Calculated properties

DFT-PBE run on TaAl (R-3m), (10-10) surface, 4.2 Å film finished: γ_surf = 1.83 J m⁻²
DFT-PBEsol run on hexagonal niobium disilicide finished: electronic density of states near the Fermi level (within about 0.4 eV) = 0.328 states/eV per atom
PBEsol+D3(BJ) run on beta-mercury(II) sulfide, (110) surface plane, 8.3 Å film finished: ionization energy = 5.67 eV [experiment: HgS (phase not stated): ionisation energy 5.9 eV (photoelectric threshold)]
PBE+rVV10L run on trigonal Ge6SiSn5 (P31m), neutral Sn vacancy (VSn) (site 2 of 2), 36-atom cell, from the pure elements (remark: doubtful: it includes the strain energy of another functional's geometry) finished: formation enthalpy = 1.32 eV
DFT-PBE run on BaCu2Ga (R-3m), (11-20) surface, 4.3 Å film finished: average nearest-neighbor distance ⟨d_NN⟩ = 2.684 Å, z_max − z_min of the slab's atomic positions = 2.460 Å, shortest interatomic distance = 2.479 Å
DFT-PBE run on tetragonal Co3NiSi8 (I4/mmm), neutral Ni self-interstitial (Ni(i)), 24-atom cell, from the pure elements finished: formation enthalpy = 0.12 eV
MS2 run on hexagonal tungsten(IV) sulfide (P6_3/mmc), freestanding sheet, 1 layer (remark: doubtful: it includes the strain energy of another functional's geometry) finished: formation energy per atom = -0.85 eV atom⁻¹
DFT-PBEsol run on cubic CuLi2Sb (F-43m) finished: lattice parameter a = 6.254 Å
DFT-PBEsol run on monoclinic CoCu2 (C2/m) finished: lattice parameter a = 8.359 Å, b lattice parameter = 2.478 Å, lattice constant c = 7.089 Å, crystal density = 9.340 g/cm^3, average nearest-neighbor distance ⟨d_NN⟩ = 2.448 Å, ∠(a, c) of the conventional cell = 115.7 °
DFT-PBE run on Bi6S5Se3Te, freestanding sheet finished: calculated bandgap energy = 0.96 eV
DFT-PBE run on cubic double perovskite barium magnesium tungstate finished: lattice parameter a = 8.190 Å, crystal density = 6.999 g/cm^3, average nearest-neighbor distance ⟨d_NN⟩ = 2.158 Å, mean Ba–neighbor distance (12 nearest neighbors) = 2.897 Å [experiment: a = 8.101 Å (single crystal, 100 K, single-crystal X-ray diffraction)]
DFT-PBE run on orthorhombic O4RuTi (Cmmm), (010) surface plane, 13.3 Å film finished: average nearest-neighbor distance ⟨d_NN⟩ = 1.920 Å, z_max − z_min of the slab's atomic positions = 12.65 Å, shortest interatomic distance = 1.809 Å
r2SCAN+rVV10 run on orthorhombic germanium(II) sulfide, freestanding sheet, 1 layer finished: ionization energy = 5.16 eV [experiment: GeS (orthorhombic (GeS-type, Pnma)): ionisation energy 5.7 eV (photoemission)]
DFT-PBE run on LiAgTa2Te6 (C2/m), (010) surface, 5.5 Å film (remark: doubtful: it includes the strain energy of another functional's geometry) finished: γ_surf = 0.61 J m⁻²
DFT-r2SCAN run on orthorhombic ordered Mg0.5Zn0.5O (Pmc2_1), (010) surface plane, 16.8 Å film finished: conduction band minimum below the vacuum level = 3.01 eV
PW91 run on cubic Laves phase HfZn2, neutral Zn-on-Hf antisite (ZnHf), 24-atom cell, Hf-rich (remark: doubtful: it includes the strain energy of another functional's geometry) finished: formation enthalpy = 0.68 eV
DFT-PBEsol run on hexagonal AsPt (P6_3/mmc), Ge at the As position (GeAs), 6.25% Ge finished: electronic density of states near the Fermi level (within about 0.4 eV) = 0.494 states/eV per atom
DFT-PBEsol run on tetragonal ordered W0.5Mo0.5Si2 (P4/mmm), (101) surface plane, 11.9 Å film finished: average nearest-neighbor distance ⟨d_NN⟩ = 2.553 Å, z_max − z_min of the slab's atomic positions = 10.61 Å, shortest interatomic distance = 2.515 Å
HSE06@PBE run on monoclinic Bi3Sb3Se4Te5 (Cm) (remark: doubtful: the gap is so narrow that the bands may be crossed or inverted) finished: calculated minimum direct band gap = 0.021 eV
DFT-PBE run on gallia, (0001)-oriented film, about 9 Å thick, with In for the outermost Ga finished: conduction band minimum below the vacuum level = 3.64 eV
MACE-MPA-0 (machine-learned potential) run on V2TaNbS8 (Immm) finished: highest Γ-point phonon frequency of the simulation cell = 359.2 cm^-1
CHGNet 0.3.0 (machine-learned potential) run on orthorhombic Cu2O3Sr (Cmmm), (100) surface plane, 8.0 Å film finished: γ_surf = 0.53 J m⁻²
DFT-PBEsol run on AlInN2 (Pmc21) finished: average volume per atom = 12.8 Å3/atom
DFT-PBE run on HfOS (P213), neutral Hf vacancy, 24-atom cell, from the pure elements (remark: doubtful: it includes the strain energy of another functional's geometry) finished: formation enthalpy = 11.51 eV